First-principles data

OFR2 run on cubic PtBaSi [P2_13, cubic], in the BaRhSi lattice finished: density of states within about 0.4 eV of the Fermi energy = 0.293 states/eV per atom
DFT (PBEsol) run on W2MoSiC4 [P3m1] finished: density of states within about 0.4 eV of the Fermi energy = 0.506 states/eV per atom
rev-vdW-DF2 run on hexagonal MoNbSeTe3 [P-6m2, hexagonal], under uniaxial strain of -0.75% in the [1-100] direction finished: density of states within about 0.4 eV of the Fermi energy = 0.551 states/eV per atom, strain energy per atom = 0.490 meV atom⁻¹, uniaxial normal stress (compression negative) = -0.704 GPa
DFT (PBEsol) run on trigonal WNb2Si3C6 [P3m1, trigonal] finished: density of states within about 0.4 eV of the Fermi energy = 0.285 states/eV per atom
DFT (PBEsol) run on tetragonal CuAg2CaF8 [I-4, tetragonal], in the BaAg2CuF8 lattice finished: density of states within about 0.4 eV of the Fermi energy = 0.405 states/eV per atom, spin polarisation near the Fermi level = 16.95 %, largest atomic spin magnetic moment = 0.210 Bohr magnetons
DFT (r2SCAN) run on tetragonal Al4RhCuMo10 [I-42m, tetragonal] finished: density of states within about 0.4 eV of the Fermi energy = 0.579 states/eV per atom
DFT (PBEsol) run on monoclinic Y5O7 [C2/m, monoclinic], under uniaxial strain of +3% in the [010] direction finished: density of states within about 0.4 eV of the Fermi energy = 0.156 states/eV per atom, strain energy per atom = 8.940 meV atom⁻¹, uniaxial normal stress (compression negative) = 7.095 GPa
DFT (PBEsol) run on orthorhombic PtNi [Pmma, orthorhombic], under an applied pressure of 9 GPa finished: density of states within about 0.4 eV of the Fermi energy = 1.603 states/eV per atom, spin polarisation near the Fermi level = -33.22 %, largest atomic spin magnetic moment = 0.630 Bohr magnetons [measured: Ni0.5Pt0.5 (alloy, Fm-3m) at ambient pressure: ordered moment = 0.28 μB (for Ni, magnetic diffuse neutron scattering)]
SG4 run on tetragonal BiAg8Ca2Sb [P-4m2, tetragonal], under +6.75% shear between [100] and [001] finished: density of states within about 0.4 eV of the Fermi energy = 0.341 states/eV per atom
DFT (r2SCAN) run on monoclinic Zr6CN5 [C2/m, monoclinic], under uniaxial strain of +1% in the [010] direction finished: density of states within about 0.4 eV of the Fermi energy = 0.277 states/eV per atom, strain energy per atom = 1.461 meV atom⁻¹, uniaxial normal stress (compression negative) = 3.881 GPa
AM05 run on monoclinic Pt3NiZr4Ge4 [Pm, monoclinic] (remark: doubtful: the average over energy may be far from the value at the Fermi level itself, and can even change the other way) finished: density of states within about 0.4 eV of the Fermi energy = 0.342 states/eV per atom
rMS-RPBEl run on triclinic Pt2V2S6TeSe [P1, triclinic], NSP calculation finished: density of states within about 0.4 eV of the Fermi energy = 0.440 states/eV per atom